First-principles data

Ge1 In2 O6 Zn1 in C2/m, neutral V_{Zn}, 40-atom cell, chemical potentials of the pure elements; DFT-PBEsol; formation enthalpy: 5.01 eV
As2 Ca1 Ta1 in R-3m; SOGGA11; density of states within about 0.4 eV of the Fermi energy: 0.447 states/eV per atom
Co1 Nb2 Ni3(10-10) surface in P63/mmc, film thickness 8.2 Å; hybrid DFT (HSE06); net magnetization: 0.78 μB/atom
Ba1 Ge4 Pd6 in P-6m2; DFT-PBEsol; density of states within about 0.4 eV of the Fermi energy: 0.439 states/eV per atom
Lu2 O7 Si2 in P21/c; SevenNet-l3i5 (machine-learned potential); G_Hill: 69.30 GPa; E_Hill: 179.1 GPa; Voigt-Reuss-Hill Poisson ratio ν_VRH: 0.292; polycrystalline longitudinal sound velocity: 6.160 km s⁻¹; S-wave velocity of the polycrystalline material: 3.338 km s⁻¹; θ_D from elastic constants: 476.9 K; vs experiment: Lu2 O7 Si2 (beta (type C), C2/m): Young's modulus 198 GPa (ceramic, 300 K, nanoindentation)
MgZn2S2Se in Imm2; DFT (r2SCAN); calculated min. direct gap: 2.684 eV
Ir1 Pd1 Si2 in P21/m; mBEEF; ΔH_f: -0.65 eV atom⁻¹
C4 Ta1 W2 Zr1(010) surface in P21/m, film thickness 7.8 Å; hybrid DFT (HSE06); density of states within about 0.2 eV of the Fermi energy: 0.280 states/eV per atom
TaNi5 in Cmmm, (100) surface, 9.0 Å film; hybrid DFT (HSE06); density of states within about 0.2 eV of the Fermi energy: 0.422 states/eV per atom
Cu1 Ge2 Pt1 Sr1(100) surface in I-4m2, film thickness 12.9 Å; DFT-PBEsol; γ_surf: 0.98 J/m²
Ag1 Cu3 Pt6 Ti2 in Cm; DFT-PBEsol; average volume per atom: 14.2 A^3/atom
Al1 Pt1 U1(10-10) surface in P-62m, film thickness 5.9 Å; DFT-PBEsol; net magnetization: 0.86 μB/atom